Computed values

compound, symmetry, system, observed, functional, result
Si, -, -, "a = 5.43 Å (diamond, 300 K)", DFT-PBEsol, lattice constant a 5.440 Å
B2 NiAl, Pm-3m, "(110) surface, 12.3 Å film", -, DFT-PBE, density of states within about 0.2 eV of the Fermi level 0.493 states/eV per atom
hexagonal CsCdBr3, -, -, optical gap 4.1 eV (experimental value quoted from earlier work), DFT (r2SCAN), calculated band gap 3.56 eV
ordered In0.5Al0.5P0.75As0.25, Cm, "neutral phosphorus monovacancy (VP) (next to 1 Al and 3 In), biaxial ε∥ = +0.5%, (001) plane in the ordered lattice's basis, cell size 48 atoms, μi at pure-element values", -, PET-OMat-S+D3(BJ) (machine-learned potential), formation energy 2.52 eV
TiCo6Si6, P6/mmm, -, -, PET-OMat-S (machine-learned potential), elastic constant C44 119.6 GPa; highest zone-centre vibration of the computed cell 489.1 cm⁻¹; Poisson's ratio (Hill average) 0.238; longitudinal speed of sound in a polycrystal 7.801 km/s; transverse speed of sound in a polycrystal 4.577 km/s; elastic Debye temperature 664.5 K
Zn3S2Se(11-20) surface, P3m1, film thickness 7.7 Å, -, HSEsol, calculated smallest direct gap 3.383 eV
Co3SeSi2S, R3m, "neutral Si-on-S antisite, 28-atom cell, from the pure elements", -, DFT-PBEsol, formation energy 0.82 eV
Ga2NP(11-20) surface, R3m, film thickness 7.1 Å, -, DFT-PBEsol, electron affinity 4.41 eV
ordered BiSbS1.5Te1.5, Cm, -, -, PET-OMat-S+D3(BJ) (machine-learned potential), formation energy -0.27 eV per atom
PbSiGe2, R3m, "neutral hydrogen at an interstitial site (H_{i}), 28 atoms/cell", -, DFT-PBE, largest shift of a host atom 0.476 Å
Si2Ge5C, P-42m, -, -, revPBE, calculated band gap 0.00 eV
CrFeO3, R-3, -, "CrFeO3 (alloy, R-3c): band gap 1.67 eV (diffuse reflectance at room temperature)", PBEsol0, calculated widest gap near the Fermi level 3.426 eV; calculated gap between filled and empty levels 3.426 eV; largest spin moment on one atom 3.926 μB